Computed values

Formula	Space group	Functional	Result	expt.
hexagonal CeCo3B2	P6/mmm, No. 191	optB86b-vdW	magnetization M 0.00 μB per atom	-
orthorhombic lead hafnate	Pbam, No. 55	revPBE	V/N 14.8 Å^3/atom	volume 14.12 Å³/atom (diffraction)